Calculated properties

- ordered AlTe0.25Se0.375S0.375 in #156: MACE-MPA-0+D3(BJ) (machine-learned potential) shear modulus (Hill average) 14.40 GPa, Young's modulus (Hill average) 36.47 GPa, elastic constant C11 62.10 GPa, elastic constant C12 20.78 GPa, elastic constant C13 14.74 GPa, elastic constant C33 28.50 GPa
- B2 rubidium fluoride: r2SCAN shear modulus (Hill average) 18.00 GPa, Young's modulus (Hill average) 46.57 GPa, energy relative to the rocksalt structure 51.99 meV/atom, Poisson's ratio (Hill average) 0.293; vs experiment: RbF (NaCl structure, Fm-3m): Young's modulus = 33.35 GPa (polycrystal, 298 K, Voigt-Reuss-Hill average of single-crystal constants, from single-crystal elastic constants); RbF (rock salt, Fm-3m): shear modulus = 12.74 GPa (single crystal, 300 K, Hill average from single-crystal constants, ultrasonic pulse), Poisson's ratio = 0.303 (single crystal, 300 K, Hill average from single-crystal constants, ultrasonic pulse)
- HfSe2O6 in P21/c: PBE shear modulus (Hill average) 18.32 GPa, Young's modulus (Hill average) 45.17 GPa, Poisson's ratio (Hill average) 0.233, longitudinal speed of sound in a polycrystal 3.338 km/s, transverse speed of sound in a polycrystal 1.970 km/s
- MgCd4O5 in I-4m2: PET-OMat-S (machine-learned potential) shear modulus (Hill average) 22.60 GPa, Young's modulus (Hill average) 62.82 GPa, elastic constant C11 133.8 GPa, elastic constant C12 62.19 GPa, elastic constant C13 88.82 GPa, elastic constant C33 106.8 GPa
- ordered Sn2.5Ge1.5C in #8: PET-MAD-S 1.6 (machine-learned potential) shear modulus (Hill average) 29.95 GPa, Young's modulus (Hill average) 77.88 GPa, Poisson's ratio (Hill average) 0.300, Vickers hardness (empirical estimate) 4.522 GPa, longitudinal speed of sound in a polycrystal 4.148 km/s, transverse speed of sound in a polycrystal 2.216 km/s
- Nb4CrN5 in #12: PET-OMat-S (machine-learned potential) shear modulus (Hill average) 97.25 GPa, Young's modulus (Hill average) 258.3 GPa, Poisson's ratio (Hill average) 0.328, longitudinal speed of sound in a polycrystal 7.021 km/s, transverse speed of sound in a polycrystal 3.552 km/s, elastic Debye temperature 539.1 K
- GaP (gallium phosphide) in #186, on the lattice of InP: PBE (remark: doubtful) shear modulus (Hill average) 32.25 GPa, Young's modulus (Hill average) 61.56 GPa, elastic constant C11 63.51 GPa, elastic constant C12 -1.73 GPa, elastic constant C13 -5.70 GPa, elastic constant C33 68.52 GPa; vs experiment: unstrained GaP (F-43m): shear modulus = 56 GPa (polycrystal, 298 K); unstrained GaP (zincblende, F-43m): Young's modulus = 142.9 GPa (isotropic polycrystal average)
- ScSi3 in Pm-3m, on the lattice of ScGa3: LDA shear modulus (Hill average) 35.89 GPa, Young's modulus (Hill average) 92.42 GPa, elastic constant C11 105.7 GPa, elastic constant C12 55.79 GPa, elastic constant C44 45.79 GPa, Poisson's ratio (Hill average) 0.287
- PtCu2Al in #166: EAM (force field) (remark: doubtful: it relaxed to a cell whose proportions differ from the given one's by over 8%) shear modulus (Hill average) 35.48 GPa, Young's modulus (Hill average) 96.38 GPa, elastic constant C11 185.1 GPa, elastic constant C12 97.47 GPa, elastic constant C13 68.01 GPa, elastic constant C33 185.9 GPa
- Zr2NiAuIn in Cmmm: PET-OMat-S (machine-learned potential) shear modulus (Hill average) 50.34 GPa, Young's modulus (Hill average) 132.7 GPa
- Cd5ZnS5Se in P2: SevenNet-l3i5 (machine-learned potential) shear modulus (Hill average) 16.13 GPa, Young's modulus (Hill average) 44.02 GPa, Poisson's ratio (Hill average) 0.365, longitudinal speed of sound in a polycrystal 4.025 km/s, transverse speed of sound in a polycrystal 1.858 km/s, elastic Debye temperature 211.2 K
- Cu3PTe4 in #121: MACE-MPA-0 (machine-learned potential) shear modulus (Hill average) 16.14 GPa, Young's modulus (Hill average) 43.55 GPa, elastic constant C11 64.11 GPa, elastic constant C12 39.83 GPa, elastic constant C13 39.95 GPa, elastic constant C33 66.07 GPa
- Si8C7Ge in Pm: PET-OMAD-S (machine-learned potential) shear modulus (Hill average) 140.9 GPa, Young's modulus (Hill average) 336.8 GPa
- ordered Cd0.5Zn0.5Se in #156: PET-OMAD-S (machine-learned potential) shear modulus (Hill average) 19.68 GPa, Young's modulus (Hill average) 52.79 GPa, elastic constant C11 79.95 GPa, elastic constant C12 43.52 GPa, elastic constant C13 37.82 GPa, elastic constant C33 100.9 GPa
- rock-salt cesium fluoride: MACE-MPA-0+D3(BJ) (machine-learned potential) shear modulus (Hill average) 10.86 GPa, Young's modulus (Hill average) 28.31 GPa, elastic constant C11 44.14 GPa, elastic constant C12 13.98 GPa, elastic constant C44 8.69 GPa, Poisson's ratio (Hill average) 0.304; vs experiment: shear modulus = 9.61 GPa (NaCl structure, polycrystal, 298 K, Voigt-Reuss-Hill average of single-crystal constants, from single-crystal elastic constants), Young's modulus = 25.41 GPa (NaCl structure, polycrystal, 298 K, Voigt-Reuss-Hill average of single-crystal constants, from single-crystal elastic constants), C11 = 44.06 GPa (NaCl structure), C12 = 13.8 GPa (NaCl structure, single crystal, 298 K, adiabatic, ultrasonic), C44 = 7.03 GPa (NaCl structure, single crystal, 298 K, adiabatic, ultrasonic), Poisson's ratio = 0.318 (Voigt-Reuss-Hill average of Haussühl's measured elastic constants)
- zinc-blende mercury telluride: PBE+D3(BJ) shear modulus (Hill average) 13.76 GPa, Young's modulus (Hill average) 37.64 GPa, elastic constant C44 20.22 GPa, transverse speed of sound in a polycrystal 1.350 km/s, elastic Debye temperature 137.1 K; vs experiment: shear modulus = 14.7 GPa, Young's modulus = 39.4 GPa (290 K, Hill average from single-crystal stiffnesses), C44 = 21.2 GPa (300 K), Debye temperature = 141 K (from elastic constants, from ultrasonic elastic constants)
- ordered InP0.25As0.75 in #38: SevenNet-0 (machine-learned potential) shear modulus (Hill average) 18.79 GPa, Young's modulus (Hill average) 49.45 GPa, Poisson's ratio (Hill average) 0.316, Vickers hardness (empirical estimate) 2.837 GPa, longitudinal speed of sound in a polycrystal 3.672 km/s, transverse speed of sound in a polycrystal 1.906 km/s
- Na2Si2O5 in P4/mmm: SevenNet-l3i5 (machine-learned potential) (remark: doubtful: the cell is unstable against strain in DFT) shear modulus (Hill average) 84.39 GPa, Young's modulus (Hill average) 202.0 GPa, elastic constant C11 137.9 GPa, elastic constant C12 73.03 GPa, elastic constant C13 59.14 GPa, elastic constant C33 436.1 GPa; vs experiment: Na2Si2O5 (amorphous): shear modulus = 22.9 GPa, Young's modulus = 60.3 GPa
- AlVSi2S2 in #99: SevenNet-l3i5 (machine-learned potential) shear modulus (Hill average) 37.24 GPa, Young's modulus (Hill average) 98.09 GPa, elastic constant C11 176.8 GPa, elastic constant C12 73.20 GPa, elastic constant C13 42.90 GPa, elastic constant C33 143.8 GPa
- Ga2AsBi in #156: PBEsol shear modulus (Hill average) 25.95 GPa, Young's modulus (Hill average) 66.86 GPa, elastic constant C11 87.77 GPa, elastic constant C12 41.34 GPa, elastic constant C13 25.56 GPa, elastic constant C33 113.6 GPa
- In3GaSe3S in P3m1: PET-OMat-S+D3(BJ) (machine-learned potential) shear modulus (Hill average) 16.49 GPa, Young's modulus (Hill average) 41.81 GPa, elastic constant C11 75.08 GPa, elastic constant C12 25.17 GPa, elastic constant C13 12.58 GPa, elastic constant C33 38.62 GPa
- InGa2Sb2As in Imm2: PET-MAD-S 1.6 (machine-learned potential) shear modulus (Hill average) 28.46 GPa, Young's modulus (Hill average) 71.86 GPa, Poisson's ratio (Hill average) 0.263, Vickers hardness (empirical estimate) 4.297 GPa, longitudinal speed of sound in a polycrystal 4.003 km/s, transverse speed of sound in a polycrystal 2.271 km/s
- K2LaAlTe4 in C2/m: PBE shear modulus (Hill average) 14.84 GPa, Young's modulus (Hill average) 37.43 GPa, Poisson's ratio (Hill average) 0.261, longitudinal speed of sound in a polycrystal 3.247 km/s, transverse speed of sound in a polycrystal 1.845 km/s
- CuAlCr2Te6 in #146: MACE-MPA-0 (machine-learned potential) shear modulus (Hill average) 11.65 GPa, Young's modulus (Hill average) 31.64 GPa, elastic constant C11 68.86 GPa, elastic constant C12 25.79 GPa, elastic constant C13 27.25 GPa, elastic constant C33 43.65 GPa
- SnO (tin monoxide) in #31: r²SCAN+rVV10 shear modulus (Hill average) 15.47 GPa, Young's modulus (Hill average) 37.54 GPa, energy relative to the P4/nmm structure 91.54 meV/atom, Poisson's ratio (Hill average) 0.213
- ordered Sn0.5625Si0.4375 in #6: PET-MAD-S 1.6 (machine-learned potential) shear modulus (Hill average) 28.63 GPa, Young's modulus (Hill average) 73.07 GPa
- NaLaSbI in P4/mmm: PBE shear modulus (Hill average) 18.43 GPa, Young's modulus (Hill average) 46.68 GPa, elastic constant C11 64.34 GPa, elastic constant C12 36.39 GPa, elastic constant C13 10.66 GPa, elastic constant C33 60.70 GPa
- wurtzite gallium antimonide in #186: PBEsol shear modulus (Hill average) 30.08 GPa, Young's modulus (Hill average) 75.41 GPa, elastic constant C11 95.97 GPa, elastic constant C12 33.46 GPa, elastic constant C13 22.75 GPa, elastic constant C33 108.9 GPa; vs experiment: GaSb (F-43m): shear modulus = 34.2 GPa (isotropic average of measured elastic constants); GaSb (sphalerite, F-43m): Young's modulus = 76 GPa
- MgCdCuO3 in P3m1: MACE-MPA-0 (machine-learned potential) shear modulus (Hill average) 18.69 GPa, Young's modulus (Hill average) 52.78 GPa, elastic constant C11 138.7 GPa, elastic constant C12 91.79 GPa, elastic constant C13 87.13 GPa, elastic constant C33 104.7 GPa
- Pb3SeTe2 in P-6m2: MACE-MPA-0 (machine-learned potential) shear modulus (Hill average) 14.72 GPa, Young's modulus (Hill average) 39.13 GPa, elastic constant C11 50.73 GPa, elastic constant C12 28.53 GPa, elastic constant C13 29.00 GPa, elastic constant C33 72.94 GPa
- ordered RbBr0.75Cl0.25 in #221: PET-OMAD-S (machine-learned potential) shear modulus (Hill average) 7.36 GPa, Young's modulus (Hill average) 18.93 GPa, elastic constant C11 34.16 GPa, elastic constant C12 4.97 GPa, elastic constant C44 4.48 GPa
- Ag2BiGaO4 in P-3m1: MACE-MPA-0 (machine-learned potential) shear modulus (Hill average) 22.60 GPa, Young's modulus (Hill average) 62.88 GPa, elastic constant C11 109.5 GPa, elastic constant C12 76.86 GPa, elastic constant C13 68.65 GPa, elastic constant C33 272.8 GPa